Within PBE+D3, ordered Al0.5Ga0.5P0.5As0.5 (Pmc21) (under 1.5 GPa pressure) is found to have an atomic volume of 21.6 Å^3/atom. Cd2Pb2S5Sn (R3m) was studied in PBEsol, where its atomic volume equals 22.8 Å^3/atom. Within PBEsol, HfTa2Nb2C5 (P-1) (P-1 order) is found to have an atomic volume of 11.2 Å^3/atom. ordered GaTe0.5Se0.5 (R3m) (-2.4% biaxial strain parallel to (0001)) was studied in PET-OMAD-S+D3(BJ) (machine-learned potential), where its atomic volume equals 24.6 Å^3/atom. Within PBE+U, Cs2MnO3 (Cmce) is found to have an atomic volume of 23.1 Å^3/atom. Within PET-OMat-S (machine-learned potential), YScBN3 (P3m1) is found to have an atomic volume of 10.5 Å^3/atom. Within SevenNet-l3i5 (machine-learned potential), GeMnRh (P-62m) is found to have an atomic volume of 15.0 Å^3/atom. As measured, GeMnRh (Ima2) has a volume of 14.71 Å³/atom (diffraction). Within r²SCAN, nickel monoantimonide (P63/mmc) (starting from the wurtzite structure) is found to have an atomic volume of 20.8 Å^3/atom.